compound & space group & measured & functional & result \\
\hline
indium niobate (InNbO$_4$) & P2/c & - & BLYP & isotropic shear modulus 56.9 GPa; E$_{iso}$ 152 GPa; Poisson coefficient ν in the isotropic approximation 0.333; elastic stiffness constant C$_{11}$ 224 GPa; elastic stiffness constant C$_{12}$ 117 GPa; elastic stiffness constant C$_{13}$ 124 GPa \\
uraninite (uranium dioxide) & - & shear modulus = 83 GPa (isotropic average of measured elastic constants), Young's modulus = 219.3 GPa, Poisson's ratio = 0.302 (ceramic, density 10.37 g/cm3), C11 = 389 GPa (uraninite, 298 K), C12 = 121 GPa (fluorite, single crystal) & RPBE & isotropic shear modulus 80.5 GPa; E$_{iso}$ 211 GPa; Poisson coefficient ν in the isotropic approximation 0.311; elastic stiffness constant C$_{11}$ 355 GPa; elastic stiffness constant C$_{12}$ 101 GPa; elastic stiffness constant C$_{13}$ 101 GPa \\
rock salt zirconium carbide & - & shear modulus = 170 GPa (cubic, 293 K, polycrystal average from single-crystal data), Young's modulus = 410 GPa (cubic), Poisson's ratio = 0.19 (cubic), C11 = 472 GPa (rock salt, single crystal), C12 = 98.7 GPa (cubic, single crystal, 298 K) & PBE0 & isotropic shear modulus 184 GPa; E$_{iso}$ 440 GPa; Poisson coefficient ν in the isotropic approximation 0.193; elastic stiffness constant C$_{11}$ 500 GPa; elastic stiffness constant C$_{12}$ 108 GPa; elastic stiffness constant C$_{13}$ 108 GPa \\
Ca2CuO3 & Immm & - & MS2 & isotropic shear modulus 69.5 GPa; E$_{iso}$ 175 GPa; Poisson coefficient ν in the isotropic approximation 0.260; elastic stiffness constant C$_{11}$ 187 GPa; elastic stiffness constant C$_{12}$ 36.2 GPa; elastic stiffness constant C$_{13}$ 48.7 GPa \\
half-Heusler HfNiSn & F-43m & shear modulus = 65.9 GPa (half-Heusler, isotropic polycrystal, printed as c44, RUS), Young's modulus = 161.1 GPa (half-Heusler, polycrystal, RUS), Poisson's ratio = 0.223 (half-Heusler, polycrystal, RUS) & r2SCANh & isotropic shear modulus 89.9 GPa; E$_{iso}$ 223 GPa; Poisson coefficient ν in the isotropic approximation 0.239; elastic stiffness constant C$_{11}$ 273 GPa; elastic stiffness constant C$_{12}$ 76.4 GPa; elastic stiffness constant C$_{13}$ 76.4 GPa \\
cesium manganese bromide (CsMnBr$_3$) & P6$_3$/mmc & - & MS2 & isotropic shear modulus 6.17 GPa; E$_{iso}$ 16.1 GPa; Poisson coefficient ν in the isotropic approximation 0.307; elastic stiffness constant C$_{11}$ 25.1 GPa; elastic stiffness constant C$_{12}$ 8.5 GPa; elastic stiffness constant C$_{13}$ 5.2 GPa \\
inverse spinel magnesium indium sulfide & Imma & - & SCAN & isotropic shear modulus 30.6 GPa; E$_{iso}$ 81.1 GPa; Poisson coefficient ν in the isotropic approximation 0.324 \\
α-lanthanum & - & shear modulus = 15.2 GPa (polycrystal, 298 K), Young's modulus = 39 GPa (polycrystal, 298 K, as-cast ingot with voids and Si impurity, tensile test), Poisson's ratio = 0.288 (derived from other measured elastic data) & PBE0 & isotropic shear modulus 15.0 GPa; E$_{iso}$ 37.5 GPa; Poisson coefficient ν in the isotropic approximation 0.254; elastic stiffness constant C$_{11}$ 48.0 GPa; elastic stiffness constant C$_{12}$ 17.4 GPa; elastic stiffness constant C$_{13}$ 12.0 GPa \\
zircon dysprosium vanadate & - & C11 = 242 GPa, C12 = 50 GPa (tetragonal I4_1/amd, 298 K, Brillouin scattering) & BEEF-vdW & isotropic shear modulus 49.6 GPa; E$_{iso}$ 131 GPa; Poisson coefficient ν in the isotropic approximation 0.324; elastic stiffness constant C$_{11}$ 224 GPa; elastic stiffness constant C$_{12}$ 41.0 GPa; elastic stiffness constant C$_{13}$ 79.2 GPa \\
Be2SiO4 & R-3 & shear modulus = 98.9 GPa (isotropic average of measured elastic constants), C11 = 341.9 GPa, C12 = 148 GPa, C13 = 136 GPa & HSEsol & isotropic shear modulus 104 GPa; E$_{iso}$ 265 GPa; Poisson coefficient ν in the isotropic approximation 0.275; elastic stiffness constant C$_{11}$ 340 GPa; elastic stiffness constant C$_{12}$ 146 GPa; elastic stiffness constant C$_{13}$ 95.9 GPa \\
spinel cadmium chromium selenide & Fd$\bar{3}$m & - & vdW-DF2 & isotropic shear modulus 23.2 GPa; E$_{iso}$ 61.2 GPa; Poisson coefficient ν in the isotropic approximation 0.318; elastic stiffness constant C$_{11}$ 76.4 GPa; elastic stiffness constant C$_{12}$ 46.0 GPa; elastic stiffness constant C$_{13}$ 46.0 GPa \\
rock-salt NaCl & Fm-3m & shear modulus = 14.9 GPa (halite, isotropic polycrystalline average), Young's modulus = 39.96 GPa, Poisson's ratio = 0.256 (rock salt, 300 K, Hill average from single-crystal constants, ultrasonic pulse), C11 = 49 GPa (NaCl structure, 298 K, adiabatic), C12 = 12.4 GPa (rock-salt, single crystal, 298 K) & optB86b-vdW & isotropic shear modulus 16.5 GPa; E$_{iso}$ 41.1 GPa; Poisson coefficient ν in the isotropic approximation 0.243; elastic stiffness constant C$_{11}$ 59.1 GPa; elastic stiffness constant C$_{12}$ 10.5 GPa; elastic stiffness constant C$_{13}$ 10.5 GPa \\
γ-nickel orthosilicate & - & shear modulus = 106 GPa (spinel, single crystal, 298 K), C11 = 366 GPa (single crystal, 293 K, Brillouin spectroscopy), C12 = 155 GPa (single crystal, 293 K, Brillouin spectroscopy); Ni2SiO4 (olivine, Pnma): Poisson's ratio = 0.29 (single crystal, 298 K, Hill average of single-crystal constants, Brillouin scattering) & r2SCAN+rVV10 & isotropic shear modulus 108 GPa; E$_{iso}$ 280 GPa; Poisson coefficient ν in the isotropic approximation 0.299; elastic stiffness constant C$_{11}$ 384 GPa; elastic stiffness constant C$_{12}$ 156 GPa; elastic stiffness constant C$_{13}$ 156 GPa \\
B1 sodium bromide & - & shear modulus = 11.41 GPa (rock salt, 300 K, Hill average of single-crystal constants, ultrasonic pulse), Young's modulus = 29 GPa, Poisson's ratio = 0.26 (cubic, 293 K, polycrystal average from single-crystal data), C11 = 38.7 GPa (rock-salt, single crystal, 293 K), C12 = 9.9 GPa & MS2 & isotropic shear modulus 13.8 GPa; E$_{iso}$ 34.4 GPa; Poisson coefficient ν in the isotropic approximation 0.252; elastic stiffness constant C$_{11}$ 48.1 GPa; elastic stiffness constant C$_{12}$ 10.7 GPa; elastic stiffness constant C$_{13}$ 10.7 GPa \\
ferroelectric sodium nitrite & - & - & rev-vdW-DF2 & isotropic shear modulus 12.1 GPa; E$_{iso}$ 31.6 GPa; Poisson coefficient ν in the isotropic approximation 0.311; elastic stiffness constant C$_{11}$ 34.2 GPa; elastic stiffness constant C$_{12}$ 21.8 GPa; elastic stiffness constant C$_{13}$ 10.7 GPa \\
hcp erbium & - & shear modulus = 28.3 GPa (hcp, 300 K), Young's modulus = 73.3 GPa (hcp), Poisson's ratio = 0.24 (hcp), C11 = 86.3 GPa (hcp, single crystal, 298 K, adiabatic), C12 = 30.5 GPa (hcp, single crystal, 298 K, adiabatic), C13 = 22.6 GPa (hexagonal, single crystal, 298 K) & BEEF-vdW & isotropic shear modulus 30.2 GPa; E$_{iso}$ 74.5 GPa; Poisson coefficient ν in the isotropic approximation 0.234; elastic stiffness constant C$_{11}$ 87.2 GPa; elastic stiffness constant C$_{12}$ 27.9 GPa; elastic stiffness constant C$_{13}$ 24.4 GPa \\
beta-cobalt aluminide & - & Young's modulus = 294 GPa (B2) & revPBE & isotropic shear modulus 115 GPa; E$_{iso}$ 282 GPa; Poisson coefficient ν in the isotropic approximation 0.228; elastic stiffness constant C$_{11}$ 290 GPa; elastic stiffness constant C$_{12}$ 114 GPa; elastic stiffness constant C$_{13}$ 114 GPa \\
K2Cd(CN)4 & Fd-3m & - & HSEsol & isotropic shear modulus 3.47 GPa; E$_{iso}$ 9.72 GPa; Poisson coefficient ν in the isotropic approximation 0.399; elastic stiffness constant C$_{11}$ 22.0 GPa; elastic stiffness constant C$_{12}$ 13.1 GPa; elastic stiffness constant C$_{13}$ 13.1 GPa \\
NaMgF3 & Pnma & shear modulus = 46.7 GPa (perovskite, 298 K, Voigt-Reuss-Hill average) & rVV10 & isotropic shear modulus 42.7 GPa; E$_{iso}$ 108 GPa; Poisson coefficient ν in the isotropic approximation 0.258; elastic stiffness constant C$_{11}$ 139 GPa; elastic stiffness constant C$_{12}$ 43.6 GPa; elastic stiffness constant C$_{13}$ 53.2 GPa \\
C15 CaAl$_2$ & Fd$\bar{3}$m & Young's modulus = 85.5 GPa (nanoindentation), C11 = 97 GPa & r2SCAN0 & isotropic shear modulus 44.2 GPa; E$_{iso}$ 107 GPa; Poisson coefficient ν in the isotropic approximation 0.209; elastic stiffness constant C$_{11}$ 127 GPa; elastic stiffness constant C$_{12}$ 28.3 GPa; elastic stiffness constant C$_{13}$ 28.3 GPa \\
tetragonal TlInSe2 & I4/mcm & C11 = 42.11 GPa (single crystal, ultrasonic pulse-echo overlap), C12 = 12.59 GPa (single crystal, ultrasonic pulse-echo overlap), C13 = 8.93 GPa (single crystal, ultrasonic pulse-echo overlap) & PBE+D3 & isotropic shear modulus 15.1 GPa; E$_{iso}$ 38.6 GPa; Poisson coefficient ν in the isotropic approximation 0.278; elastic stiffness constant C$_{11}$ 45.4 GPa; elastic stiffness constant C$_{12}$ 17.2 GPa; elastic stiffness constant C$_{13}$ 16.3 GPa \\
lutetium oxide (Lu$_2$O$_3$) & Ia$\bar{3}$ & shear modulus = 69.31 GPa (Mn2O3 type, polycrystal, 293 K, 96% dense, resonance), Young's modulus = 204 GPa, Poisson's ratio = 0.287 (293 K) & vdW-DF-cx & isotropic shear modulus 70.4 GPa; E$_{iso}$ 185 GPa; Poisson coefficient ν in the isotropic approximation 0.312; elastic stiffness constant C$_{11}$ 242 GPa; elastic stiffness constant C$_{12}$ 124 GPa; elastic stiffness constant C$_{13}$ 124 GPa \\
α-molybdenum disilicide & I4/mmm & shear modulus = 191 GPa, Young's modulus = 421 GPa (ceramic), Poisson's ratio = 0.165 (tetragonal, about 95% dense, 5.991 g/cc), C11 = 410 GPa (C11b, single crystal, 0 K values), C12 = 104.2 GPa, C13 = 83.8 GPa & revPBE+D3 & isotropic shear modulus 208 GPa; E$_{iso}$ 482 GPa; Poisson coefficient ν in the isotropic approximation 0.158; elastic stiffness constant C$_{11}$ 439 GPa; elastic stiffness constant C$_{12}$ 133 GPa; elastic stiffness constant C$_{13}$ 101 GPa \\
delafossite cuprous chromite & - & C11 = 242 GPa (experimental value quoted from Aktas et al.) & revPBE+D3 & isotropic shear modulus 50.2 GPa; E$_{iso}$ 136 GPa; Poisson coefficient ν in the isotropic approximation 0.351; elastic stiffness constant C$_{11}$ 191 GPa; elastic stiffness constant C$_{12}$ 71.4 GPa; elastic stiffness constant C$_{13}$ 140 GPa \\
perovskite sodium manganese trifluoride & - & - & AM05 & isotropic shear modulus 25.9 GPa; E$_{iso}$ 68.1 GPa; Poisson coefficient ν in the isotropic approximation 0.312; elastic stiffness constant C$_{11}$ 109 GPa; elastic stiffness constant C$_{12}$ 40.7 GPa; elastic stiffness constant C$_{13}$ 48.6 GPa \\
α-copper indium diselenide & - & shear modulus = 21.81 GPa (polycrystal, 295 K, from pulse-echo speeds of sound), Young's modulus = 58.94 GPa (polycrystal, 295 K, from pulse-echo speeds of sound), Poisson's ratio = 0.35 (polycrystal, 295 K, from pulse-echo speeds of sound) & r2SCANh & isotropic shear modulus 24.2 GPa; E$_{iso}$ 64.1 GPa; Poisson coefficient ν in the isotropic approximation 0.328; elastic stiffness constant C$_{11}$ 80.5 GPa; elastic stiffness constant C$_{12}$ 52.2 GPa; elastic stiffness constant C$_{13}$ 52.7 GPa \\
tetragonal lead tungstate & - & - & BEEF-vdW & isotropic shear modulus 23.3 GPa; E$_{iso}$ 62.0 GPa; Poisson coefficient ν in the isotropic approximation 0.331; elastic stiffness constant C$_{11}$ 95.6 GPa; elastic stiffness constant C$_{12}$ 54.1 GPa; elastic stiffness constant C$_{13}$ 43.6 GPa \\
hexagonal lanthanum oxide & P$\bar{3}$m1 & - & optB86b-vdW & isotropic shear modulus 43.4 GPa; E$_{iso}$ 116 GPa; Poisson coefficient ν in the isotropic approximation 0.339; elastic stiffness constant C$_{11}$ 209 GPa; elastic stiffness constant C$_{12}$ 126 GPa; elastic stiffness constant C$_{13}$ 84.7 GPa \\
matlockite-type strontium fluorochloride & P4/nmm & C11 = 93.8 GPa (ultrasonic and Brillouin scattering), C12 = 29.6 GPa (ultrasonic and Brillouin scattering) & r2SCAN+D3 & isotropic shear modulus 29.0 GPa; E$_{iso}$ 74.4 GPa; Poisson coefficient ν in the isotropic approximation 0.281; elastic stiffness constant C$_{11}$ 97.7 GPa; elastic stiffness constant C$_{12}$ 30.1 GPa; elastic stiffness constant C$_{13}$ 43.5 GPa \\
AuGa2 & Fm-3m & - & BLYP & isotropic shear modulus 13.5 GPa; E$_{iso}$ 36.8 GPa; Poisson coefficient ν in the isotropic approximation 0.359; elastic stiffness constant C$_{11}$ 56.5 GPa; elastic stiffness constant C$_{12}$ 36.9 GPa; elastic stiffness constant C$_{13}$ 36.9 GPa \\
AlB2-type chromium diboride & - & shear modulus = 175 GPa (single crystal, 300 K, rectangular parallelepiped resonance), Young's modulus = 540 GPa, Poisson's ratio = 0.207 (300 K, Hill average of measured elastic constants), C11 = 583.7 GPa (single crystal, 300 K, rectangular parallelepiped resonance), C12 = 117.3 GPa (single crystal, 300 K, rectangular parallelepiped resonance), C13 = 119.7 GPa (single crystal, 300 K, rectangular parallelepiped resonance) & DFT-r2SCAN & isotropic shear modulus 197 GPa; E$_{iso}$ 458 GPa; Poisson coefficient ν in the isotropic approximation 0.162; elastic stiffness constant C$_{11}$ 616 GPa; elastic stiffness constant C$_{12}$ 89.5 GPa; elastic stiffness constant C$_{13}$ 66.7 GPa \\
body-centered cubic barium & - & shear modulus = 5 GPa, Young's modulus = 12.4 GPa (bcc), Poisson's ratio = 0.28 (bcc, polycrystal, derived from measured elastic moduli), C11 = 12.6 GPa (single crystal), C12 = 8 GPa (single crystal) & RPBE & isotropic shear modulus 5.13 GPa; E$_{iso}$ 12.7 GPa; Poisson coefficient ν in the isotropic approximation 0.233; elastic stiffness constant C$_{11}$ 10.6 GPa; elastic stiffness constant C$_{12}$ 6.6 GPa; elastic stiffness constant C$_{13}$ 6.6 GPa \\